DFT results

Task: estimate the r2SCAN result for β-brass (ZnCu) [Pm-3m].
Answer: average volume per atom 12.5 Å^3/atom
Experimentally, ZnCu (Pm-3m) has a volume of 12.77 Å³/atom (diffraction).

Q: What does PBE+D3(BJ) give for W2SeTe3 [P3m1]?
A: The average volume per atom is 23.1 Å^3/atom.